| compound | symmetry | case | functional | remark | highest phonon wavenumber at q = 0 (without LO–TO splitting) [cm⁻¹] | measured |
|---|---|---|---|---|---|---|
| CaYCu2Sn2 | P-3m1 | - | DFT (PBEsol) | without LO-TO splitting | 200 | - |
| NiSb2O6 | Cmmm | - | SevenNet-0 (machine-learned potential) | without LO-TO splitting | 715 | - |
| sphalerite ZnSe | - | - | DFT-LDA | without LO-TO splitting | 221 | highest zone-centre phonon 205 cm⁻¹ (zinc blende, powder, 300 K, Raman scattering) |
| YGaN2 | C2/m | - | SevenNet-l3i5+D3(BJ) (machine-learned potential) | without LO-TO splitting | 623 | - |
| LaCuGe | P-6m2, hexagonal | under biaxial strain of +0.75% in the (0001) plane | WC | without LO-TO splitting | 212 | - |
| FePdNi | C2/m | - | MACE-MPA-0 (machine-learned potential) | without LO-TO splitting | 223 | - |
| Ta3Au5 | P4/mmm, tetragonal | - | SevenNet-0 (machine-learned potential) | without LO-TO splitting | 153 | - |
| CaAl2SnO6 | P-3m1, trigonal | - | rev-vdW-DF2 | without LO-TO splitting | 921 | - |
| Fe7Ni2 | P-3m1, trigonal | - | EAM (force field) | without LO-TO splitting | 276 | - |
| USi3 | Pm-3m, cubic | - | r2SCAN meta-GGA | without LO-TO splitting | 310 | - |
| Ti3MoSi2 | Fmm2 | - | PET-MAD-S 1.6 (machine-learned potential) | without LO-TO splitting | 422 | - |
| MgBe3Se4 | P-43m, cubic | - | PET-OMAD-S (machine-learned potential) | without LO-TO splitting | 540 | - |
| PtS | P4_2/mmc, tetragonal | under biaxial strain of -0.75% in the (001) plane | WC | without LO-TO splitting | 473 | - |
| CSe2 | P42/mnm | - | r²SCAN+D3(BJ) | without LO-TO splitting | 1304 | - |
| C22H14N2 | P2_1/c, monoclinic | P = 1 GPa | HSE06+D3(BJ) | without LO-TO splitting | 3608 | - |
| ZrPt2Si2 | I4/mmm, tetragonal | - | DFT-LDA | without LO-TO splitting | 567 | - |
| Y2MnPt3Si4 | P-4m2 | - | DFT (PBEsol) | without LO-TO splitting | 402 | - |
| Sc3Au4 | I4/mmm, tetragonal | - | DFT (PBEsol) | without LO-TO splitting | 233 | - |
| Ga2Al5As2Sb5 | R3m, rhombohedral | - | PET-OMat-S (machine-learned potential) | without LO-TO splitting | 349 | - |
| KOsAlH6 | P312, trigonal | - | DFT (PBEsol) | without LO-TO splitting | 2062 | - |
| Mg2La2Pt3 | R-3m | - | PET-OMat-S (machine-learned potential) | without LO-TO splitting | 274 | - |
| Nb3GaC2 | P6_3/mmc, hexagonal | - | PET-OMAD-S (machine-learned potential) | without LO-TO splitting | 629 | - |
| C9H6FeO8 | P-1 | - | r²SCAN+D3(BJ) | without LO-TO splitting | 3188 | - |
| PbSn2CdS4 | P2/m, monoclinic | - | PET-OMAD-S (machine-learned potential) | without LO-TO splitting | 232 | - |
| Mn5Ga | Cmmm, orthorhombic | - | MACE-MPA-0 (machine-learned potential) | doubtful: it relaxed to a cell whose proportions differ from the given one's by over 8%; without LO-TO splitting | 248 | - |
| ThSnS3 | P21/m | - | DFT (PBEsol) | without LO-TO splitting | 321 | - |
| MgNb2O6 | P-31m, trigonal | - | SevenNet-l3i5 (machine-learned potential) | without LO-TO splitting | 681 | MgNb2O6 (Pbcn): highest zone-centre phonon 906.8 cm⁻¹ (powder, doped, Raman) |
| Sb5Ga2P6As | R3m, rhombohedral | - | SevenNet-l3i5 (machine-learned potential) | without LO-TO splitting | 364 | - |
| ScPt3Ge | P4mm, tetragonal | - | MACE-MPA-0 (machine-learned potential) | without LO-TO splitting | 285 | - |
| C2Cl4N3Bi | Cmcm, orthorhombic | - | rVV10 | without LO-TO splitting | 1463 | - |
| CdGe4Se5 | I4/mmm | - | PET-OMat-S (machine-learned potential) | without LO-TO splitting | 155 | - |
| FePt4Zn | P4/mmm, tetragonal | - | r2SCAN meta-GGA | without LO-TO splitting | 258 | - |